[r2SCAN] B19 AuCd (space group Pmma): K0 = 104 GPa
[HSE06] CaGa2O(BO3)2 (space group R32): magnetization M = 0.00 μB per atom
[r²SCAN+rVV10] K2CaZrSe4 (space group C2/m): ρ_calc = 3.97 g cm⁻³, E_compound − E_competing phases = -4 meV/atom, E_coh per atom = 4.39 eV atom⁻¹
[r2SCAN] Ge4Pt4U3 (space group No. 71): formation energy from the elements = -0.75 eV atom⁻¹
[r²SCAN+U+rVV10] Br6MnZr (space group No. 163): ρ_calc = 4.33 g cm⁻³, E_compound − E_competing phases = -6 meV/atom
[r2SCAN] rock-salt SrS (space group Fm-3m): atomic volume = 27.6 Å3/atom; vs observed: volume = 27.14 Å³/atom (diffraction)
[r²SCAN+U] CrF6Hf (space group No. 139): ρ_calc = 4.14 g cm⁻³, E_compound − E_competing phases = 34 meV/atom
[r²SCAN+rVV10] Hf2ON2 (space group I-42d): formation energy from the elements = -2.36 eV atom⁻¹
[PBE] Sc2Ir (space group Fddd): formation energy from the elements = -0.75 eV atom⁻¹
[r2SCAN] F6NaTa (space group No. 148): atomic volume = 16.3 Å3/atom
[r2SCAN] Li6NbO8Ta (space group No. 3): theoretical band gap Eg = 4.59 eV
[r2SCAN] GaAl3N4 (space group P3m1): theoretical band gap Eg = 3.91 eV; vs observed: Al0.75Ga0.25N (alloy, wurtzite, P63mc): band gap = 5.25 eV (film, 300 K, deep-UV photoluminescence)
[r2SCAN] Au2EuInO4 (space group No. 10): modulus of rigidity = 27 GPa, elastic modulus = 75 GPa
[PBE] Co6La2Mg (space group No. 141): site magnetic moment (max.) = 1.28 μB, saturation magnetic polarisation Js = 0.49 T, absolute DOS spin polarization at EF = 75 %, energy of the lowest non-ferromagnetic order relative to the ferromagnetic state = 51 meV per magnetic atom
[r2SCAN] Cd5In3O10Rb2 (space group No. 6): ρ_calc = 7.22 g cm⁻³, E_compound − E_competing phases = 47 meV/atom, E_coh per atom = 3.57 eV atom⁻¹, DOS at the Fermi level = 0.05 per eV per atom
[r2SCAN] Li4Ta2O7 (space group I4/mmm): atomic volume = 11.0 Å3/atom
[HSE06] elpasolite Br6Cs2LiY: theoretical band gap Eg = 5.28 eV; vs observed: band gap = 5.7 eV
[r2SCAN] PtS2Tl2 (space group No. 71): atomic volume = 24.6 Å3/atom
[PBE] CFe2Si3Ta3 (space group No. 193): ρ_calc = 10.64 g cm⁻³, E_compound − E_competing phases = 101 meV/atom, E_coh per atom = 6.68 eV atom⁻¹, DOS at the Fermi level = 0.46 per eV per atom
[r²SCAN+U] Co2CsF7 (space group No. 26): atomic volume = 14.9 Å3/atom
[HSE06] RbTlF4 (space group P4/mmm): formation energy from the elements = -2.19 eV atom⁻¹
[PBE] LaGdFeC2 (space group Pnma): magnetization M = 1.52 μB per atom
[r2SCAN] BeOs2W (space group No. 225): modulus of rigidity = 149 GPa, elastic modulus = 387 GPa
[HSE06+D3] brucite H2MgO2 (space group No. 164): magnetization M = 0.00 μB per atom
[r2SCAN] As3Mn (space group No. 204): magnetization M = 0.00 μB per atom
[r²SCAN+rVV10] K6P3Tl (space group No. 1): atomic volume = 31.9 Å3/atom
[r2SCAN] NaO4Tc (space group No. 121): ρ_calc = 3.46 g cm⁻³, E_compound − E_competing phases = 40 meV/atom, E_coh per atom = 4.85 eV atom⁻¹
[the RPA on the volume (on PBEsol's orbitals)] Na2S (space group No. 62): RPA atomic volume = 21.14 Å3/atom; vs observed: Na2S (Fm-3m): volume = 23.39 Å³/atom (diffraction)
[PBE] AlAsCsLaTe2 (space group No. 63): atomic volume = 37.2 Å3/atom
[r2SCAN] Y2MnCo3 (space group C2/m): ρ_calc = 6.95 g cm⁻³, E_coh per atom = 4.37 eV atom⁻¹, DOS at the Fermi level = 0.57 per eV per atom
[r²SCAN+U] FeScO2(OH)2 (space group Cc): atomic volume = 8.9 Å3/atom
[vdW-DF-cx] S3Ti (space group No. 11): theoretical band gap Eg = 0.23 eV; vs observed: band gap = 1.07 eV (optical absorption)